Simulation summary

| crystal | symmetry | system | method | remark | result | measured |
|---|---|---|---|---|---|---|
| monoclinic C$_{2}$H$_{4}$N$_{2}$S$_{2}$ | P2$_{1}$/c, monoclinic | - | HSE06+D3 | - | computed band gap 3.2 eV | - |
| monoclinic BiCa$_{2}$NbO$_{6}$ | C2/m, monoclinic | -3% uniaxial deformation along [010] | SevenNet-0 (machine-learned potential) | - | volume 14 Å³/atom | - |
| orthorhombic AlBa$_{2}$P$_{2}$ | Cmc2$_{1}$, orthorhombic | - | DFT-HSE06 | doubtful | density of states within about 0.2 eV of the Fermi level 0.248 states/eV per atom | - |
| GdOH | R-3m | +3% biaxial strain in the (0001) plane | DFT-PBEsol | - | hole mass (harmonic mean over directions) 0.763 m_e; largest spin moment on one atom 6.778 μB; energy relative to the unstrained cell 16.49 meV/atom; mean in-plane stress, positive in tension 6.737 GPa | - |
| orthorhombic Cu$_{3}$S$_{4}$Sb | Amm2, orthorhombic | Imm2 ordering | DFT-HSE06 | doubtful: it includes the strain energy of another functional's geometry | energy of formation -0.2 eV/atom | Cu3S4Sb (I-42m): formation enthalpy = -248 kJ/mol (powder, 298 K, EMF) |
| monoclinic CaMg$_{5}$Se$_{6}$ | C2/m, monoclinic | biaxial ε$_{∥}$ = -0.8%, (100) plane | GLLB-SC | - | hole mass (harmonic mean over directions) 0.461 m_e | - |
| C2Cl4N3P | Cmcm | at 1.5 GPa | GW (G0W0@PBEsol) | - | computed smallest direct gap 5.760 eV | - |
| monoclinic Cu$_{2}$MnSSe$_{3}$Si | Cm, monoclinic | - | mBJ | - | onset of strong absorption (10 per μm) 2.170 eV; reflectance at 589 nm 28.95 %; refractive index at 589 nm 3.284; extinction coefficient at 589 nm 0.369; refractive index at 193 nm 2.301; extinction coefficient at 193 nm 1.418 | - |
| cubic O$_{3}$TaTl | Fd$\bar{3}$m, cubic | - | DFT-r2SCAN | - | volume 15 Å³/atom | - |
| hexagonal AsPbRb | P6$_{3}$mc, hexagonal | - | DFT-HSE06 | - | energy of formation -0.4 eV/atom | - |
| orthorhombic Pd$_{2}$Pt$_{2}$Si | Cmmm, orthorhombic | - | DFT-PBEsol | - | energy of formation -0.5 eV/atom | - |
| monoclinic O$_{7}$Si$_{2}$Ti$_{2}$ | C2/m, monoclinic | at the lattice parameters of Sc$_{2}$Si$_{2}$O$_{7}$ | DFT-PBEsol | - | density of states within about 0.4 eV of the Fermi level 0.504 states/eV per atom; spin polarisation near the Fermi level 94.20 %; largest spin moment on one atom 0.799 μB | - |
| rhombohedral Co$_{6}$Nb$_{4}$Ta$_{3}$ | R$\bar{3}$m, rhombohedral | biaxial ε$_{∥}$ = +0.75%, (0001) plane | DFT-r2SCAN | - | density of states within about 0.4 eV of the Fermi level 0.973 states/eV per atom; energy relative to the unstrained cell 1.727 meV/atom; mean in-plane stress, positive in tension 2.936 GPa | - |
| Na2PdSe2 | Cmc21 | - | DFT-PBEsol | - | computed band gap 0.7 eV | - |
| orthorhombic C$_{14}$H$_{8}$N$_{2}$Se$_{3}$ | Pca2$_{1}$, orthorhombic | 8 GPa | rVV10 | - | computed band gap 1.0 eV | - |
| AuInO2 | R-3m | - | SevenNet-l3i5 (machine-learned potential) | - | shear modulus (Hill average) 31.04 GPa; Young's modulus (Hill average) 85.71 GPa; highest zone-centre vibration of the computed cell 575.2 cm⁻¹; Poisson's ratio (Hill average) 0.381; longitudinal speed of sound in a polycrystal 4.174 km/s; transverse speed of sound in a polycrystal 1.832 km/s | - |